DFT results

| compound | space group | case | method | remark | result | measured |
|---|---|---|---|---|---|---|
| ordered In0.25Ga0.75S | P3m1, #156 | - | DFT (LDA) | doubtful | CBM effective mass 0.17 m_e | - |
| 2H-tungsten(IV) selenide | - | (0001) in-plane biaxial strain of -1.2% | PET-OMAD-S+D3(BJ) (machine-learned potential) | - | strain energy per atom 4.497 meV/atom; mean in-plane stress (negative in compression) -3.238 GPa | - |
| ordered Cd0.75Hg0.25S0.5Se0.5 | Pmm2, #25 | - | PBE+D3(BJ) | - | K_0 54 GPa | - |
| ordered TiGa0.5Al0.5 | P4/mmm, #123 | (001) in-plane biaxial strain of +0.75% | DFT (PBE) | - | V/N 16.1 A^3/atom | - |
| Pb4C3Ge | P3m1, #156 | - | PET-OMAD-S (machine-learned potential) | doubtful: it includes the strain energy of another functional's geometry | enthalpy of formation 1.28 eV per atom | - |
| ordered PbS0.75Te0.25 | P1, #1 | - | DFT (PBE) | - | V/N 29.0 A^3/atom | - |
| Mn2OS | P21/m, #11 | (100) in-plane biaxial strain of -2.4% | DFT (PBEsol) | - | unit-cell edge length a 5.711 angstrom; b-axis length 3.181 angstrom; unit cell dimension c 6.147 angstrom; volumetric mass density 5.116 g/cm3; average distance from each atom to its closest neighbor 2.149 angstrom; shortest center-to-vertex distance in the O coordination polyhedron 2.033 angstrom | - |
| B2 AlPd | - | - | DFT (PBE) | - | V/N 14.6 A^3/atom | - |
| SiSn | Pmma | - | DFT (LDA) | without LO-TO splitting | ω_max(Γ) 412 cm^-1 | - |
| OsMnCrZr | I-4m2, #119 | constrained to the ZrMoMnOs lattice | DFT (PBE) | - | average distance from each atom to its closest neighbor 2.733 angstrom; ⟨d⟩ from the Cr site to its 8 NNs 2.733 angstrom | - |
| CdCl2-type nickelous iodide | R-3m, #166 | - | vdW-DF-C09 | not the ground state | maximum local spin moment 1.208 μ_B | ordered moment = 1.6 μB (for Ni, at 4.2 K) |
| triphylite (lithium iron(II) phosphate) | - | - | DFT (PBEsol) | not the ground state | V/N 10.2 A^3/atom | volume = 10.41 Å³/atom (diffraction) |
| Li2ZnO4 | I41/amd | - | MACE-MPA-0 (machine-learned potential) | doubtful: the cell is unstable against strain in DFT | Hill-averaged shear modulus G_H 4.92 GPa; aggregate Young's modulus Y (VRH) 14.43 GPa; Poisson's ratio (Voigt–Reuss–Hill average) 0.467; longitudinal wave velocity of the polycrystalline aggregate 5.008 km s⁻¹; speed of sound (shear waves, polycrystal) 1.252 km s⁻¹; elastic-constant Debye temperature T_D 192.4 K | - |
| ferroelectric LiNbO3 | R3c | +0.5% uniaxial strain along [1-100] | HSE06@PBE | - | theoretical minimum direct band gap 5.468 eV | unstrained LiNbO3 (R3c): smallest direct gap = 4.0 eV (single crystal, 298 K, direct transition) |
| BiMg2Cl | R3m, #160 | - | RPBE | - | theoretical energy band gap 0.00 eV | - |
| Al2GaPAs2 | P3m1, #156 | uniaxial ε_[0001] = +1%, ε_⊥ = 0 | GW (G₀W₀@LDA) | - | theoretical energy band gap 1.51 eV | - |
| TaSi4CGe4 | R3m | - | DFT (PBEsol) | - | enthalpy of formation 0.41 eV per atom | - |
| L12 Pd3Fe | - | - | r2SCAN+rVV10 | - | net spin moment 1.12 μB per atom | saturation moment per atom = 1.1 μB (Cu3Au type, polycrystal, atomically ordered, extrapolated to 0 K, magnetisation) |
| RuPd | R-3m | - | DFT (LDA) | - | N(E) within ~0.2 eV of E_F 1.392 states/eV per atom; mean Fermi speed 3.887 10⁵ m/s | - |
| CaSr2O3 | P-3m1, #164 | - | revPBE+D3 | - | direction-averaged hole mass m_h (harmonic mean) 0.856 m_e; Hill-averaged shear modulus G_H 62.74 GPa; aggregate Young's modulus Y (VRH) 153.1 GPa; C11 169.9 GPa; C12 50.07 GPa | - |
| Hg3SeTe2 | P3m1, #156 | uniaxial ε_[0001] = -3.6%, ε_⊥ = 0 | DFT (PBEsol) | - | theoretical energy band gap 0.00 eV | - |
| NbTaO5 | Pm, #6 | [001] axis strained uniaxially by +1% | HSE06@PBE | - | theoretical minimum direct band gap 4.338 eV | - |
| CaCu2O2 | I41/amd, #141 | - | SCAN | doubtful: it includes the strain energy of another functional's geometry | enthalpy of formation -1.58 eV per atom | - |
| ZnAgPt2 | Pmmm, #47 | - | DFT (PBEsol) | - | enthalpy of formation -0.24 eV per atom | - |
| NaAgTe | P4/nmm | - | DFT (r2SCAN) | - | min. optical phonon freq. at Γ (imag. as negative) 30.11 cm^-1 | - |
| ordered Ge0.5Si1.5C3 | R3m, #160 | P = 8 GPa | rev-vdW-DF2 | - | theoretical energy band gap 0.00 eV | - |
| ordered HfSTe0.5Se0.5 | P3m1, #156 | +2.4% (0001) biaxial strain, out-of-plane dimension fixed | PBE+D3(BJ) | - | N(E) within ~0.4 eV of E_F 0.127 states/eV per atom; strain energy per atom 10.63 meV/atom; mean in-plane stress (negative in compression) 3.026 GPa | - |
| WSSe | - | freestanding sheet, in-plane ε_xx = ε_yy = +2% | SevenNet-0 (machine-learned potential) | - | strain energy per atom 10.78 meV/atom; mean normal membrane stress (tension positive) 2.706 N/m | - |
| In2Ca3 | P4/mbm, #127 | constrained to the Ca3Hg2 lattice | DFT (PBE) | - | min. optical phonon freq. at Γ (imag. as negative) 72.83 cm^-1 | - |
| CuRu3 | Pmm2, #25 | - | DFT (PBEsol) | - | K_0 296 GPa | - |
| MnCoLi6N4 | I222, #23 | (001) in-plane biaxial strain of +0.75% | AM05 | doubtful | N(E) within ~0.4 eV of E_F 0.401 states/eV per atom | - |
| β-niobyl phosphate | Pnma, #62 | [100] axis strained uniaxially by +1% | DFT (PBEsol) | - | unit-cell edge length a 11.45 angstrom; b-axis length 5.362 angstrom; unit cell dimension c 6.694 angstrom; volumetric mass density 3.295 g/cm3; average distance from each atom to its closest neighbor 1.637 angstrom; shortest center-to-vertex distance in the P coordination polyhedron 1.529 angstrom | NbPO5 (Pnma): a = 11.304, b = 5.316, c = 6.64 Å (diffraction, on the paper's own axes) |